chalcopyrite CdSb2Sn
functional: HSE
computed lowest direct bandgap: 0.19 eV
computed SOC-corrected band gap: 0.00 eV

Cu2GaInTe4 (space group I-4)
functional: HSE
computed lowest direct bandgap: 1.22 eV
computed SOC-corrected band gap: 0.96 eV
computed E_g^dir (with SOC): 0.96 eV
observed: Cu2GaInTe4 (alloy, I-42d): band gap 1.27 eV (film, optical absorption)

K2MoO4 (potassium molybdate(VI)) (space group C2/m)
functional: HSE
computed lowest direct bandgap: 6.02 eV
computed SOC-corrected band gap: 5.87 eV

LaYb4O(BO3)3 (space group Cm)
functional: HSE
computed lowest direct bandgap: 1.57 eV
computed SOC-corrected band gap: 1.01 eV
computed E_g^dir (with SOC): 1.01 eV

Ca4SiBr4 (space group C2/m)
functional: r2SCAN+rVV10
computed lowest direct bandgap: 0.69 eV

tetragonal garnet calcium metagermanate
functional: HSE
computed lowest direct bandgap: 4.65 eV
computed SOC-corrected band gap: 4.58 eV

GeInLaSe4 (space group P2_1)
functional: HSE
computed lowest direct bandgap: 1.73 eV
computed SOC-corrected band gap: 1.51 eV

BaSr2Ca2F10 (space group I4/mmm)
functional: HSE
computed lowest direct bandgap: 8.68 eV
computed SOC-corrected band gap: 8.63 eV

Ac2CaO6Pb (space group P2_1/c)
functional: HSE
computed lowest direct bandgap: 4.26 eV
computed SOC-corrected band gap: 3.79 eV
computed E_g^dir (with SOC): 4.18 eV

Ag4B9Se9 (space group P-1)
functional: HSE
computed lowest direct bandgap: 2.06 eV
computed SOC-corrected band gap: 1.73 eV

Ge9Li4O20 (space group C2)
functional: HSE
computed lowest direct bandgap: 5.13 eV
computed SOC-corrected band gap: 5.10 eV

SrZr(PO4)2 (space group C2/m)
functional: HSE
computed lowest direct bandgap: 5.91 eV
computed SOC-corrected band gap: 5.91 eV

BaCF (space group C2/m)
functional: HSE
computed lowest direct bandgap: 4.76 eV
computed SOC-corrected band gap: 4.59 eV

Ac3CrGa2O9 (space group P-3m1)
functional: HSE
computed lowest direct bandgap: 4.63 eV
computed SOC-corrected band gap: 4.61 eV

PuSe6Tl3Y2 (space group C2/m)
functional: HSE
computed lowest direct bandgap: 2.16 eV

CaCl8Na2Ru (space group P2/m)
functional: HSE
computed lowest direct bandgap: 2.03 eV